Computed values

| Crystal | Symmetry | System | lab value | Functional | Remark | Result |
|---|---|---|---|---|---|---|
| Pb2C | Imma | - | - | GGA-PBEsol | - | E_f 0.79 eV atom⁻¹ |
| arsenopyrite (FeAsS) | - | [100], [010] shear strain component = +2.25% | - | WC | - | energy relative to the unstrained structure 3.117 meV atom⁻¹; shear stress 3.129 GPa |
| rhombohedral barium aluminum zirconium oxide BaAl₂ZrO₆ | R32, no. 155 | under an applied pressure of 4.5 GPa | - | GGA-PBEsol | - | directional harmonic mean hole mass ⟨1/m_h*⟩⁻¹ 1.025 mₑ |
| tetragonal NaAuB₂Te₄ | I422, no. 97 | - | - | GGA-PBEsol | - | cell volume per atom 22.1 Å³ per atom |
| tetragonal intermetallic Fe₂Pt₃Pd₃ | P4mm, no. 99 | - | - | GGA-PBEsol | - | ρ 14.90 g cm⁻³; mean NN distance 2.707 Å; lattice parameter along the a axis 3.843 Å; unit cell dimension c 7.665 Å; mean distance between the palladium site and the 12 closest atoms 2.712 Å |
| hexagonal KHfPBr₂ | P6̄m2, no. 187 | - | - | PET-MAD-S 1.6 (machine-learned potential) | - | elastic tensor component C44 19.60 GPa; ν_H 0.384 |
| cubic barium aluminum tantalum oxide Ba₂AlTaO₆ | Fm3̄m, no. 225 | - | - | GGA-PBE | - | E_f -2.96 eV atom⁻¹ |
| rhombohedral MoS₂ | - | - | volume 17.73 Å³/atom (diffraction) | PBE+D3(BJ) | - | cell volume per atom 17.2 Å³ per atom |
| monoclinic aluminum tantalum niobium oxide Al₂TaNbO₈ | Cm, no. 8 | - | - | SevenNet-l3i5 (machine-learned potential) | without LO-TO splitting | highest Γ-point phonon frequency 918 cm-1 |
| HfSnS4 | P-3m1 | at 2 GPa | - | PBE+D3(BJ) | - | lattice parameter along the a axis 3.602 Å; unit cell dimension c 11.18 Å; ρ 5.626 g cm⁻³; mean NN distance 2.545 Å; distance from hafnium to the closest atom in its first coordination shell 2.532 Å; longest Hf bond length in the first coordination shell 2.532 Å |
| Ni3Au3Sn2 | Amm2 | - | - | GGA-PBEsol | - | D(E) averaged from about 0.2 eV below to about 0.2 eV above E_F 0.610 states/eV per atom |
| orthorhombic intermetallic CoPtPdNi | Pmmm, no. 47 | - | - | GGA-PBEsol | - | ρ 13.64 g cm⁻³; mean NN distance 2.597 Å; lattice parameter along the a axis 3.586 Å; length of lattice vector b 3.759 Å; unit cell dimension c 3.786 Å; mean distance between the cobalt site and the 12 closest atoms 2.624 Å |
| Cu2SnS3 | Cc | +1% biaxial strain in the (001) plane | unstrained Cu2SnS3 (Cc): volume 20.11 Å³/atom (diffraction) | PET-OMat-S (machine-learned potential) | - | cell volume per atom 20.7 Å³ per atom |
| monoclinic RbNaH₂O₂ | Pm, no. 6 | biaxially strained by +3% in the (001) plane | - | GGA-PBE | without LO-TO splitting | highest Γ-point phonon frequency 3734 cm-1 |
| TiNbCN | R3m | - | - | SCAN | - | D(E) averaged from about 0.2 eV below to about 0.2 eV above E_F 0.336 states/eV per atom; avg. Fermi velocity v_F 6.444 10⁵ m/s |
| monoclinic cadmium copper oxide CdCuO₂ | P2₁/m, no. 11 | - | - | PBE+D3(BJ) | - | ρ 6.737 g cm⁻³; mean NN distance 1.992 Å; lattice parameter along the a axis 3.514 Å; length of lattice vector b 3.963 Å; unit cell dimension c 7.362 Å; cell angle beta (conventional cell) 90.14 degrees |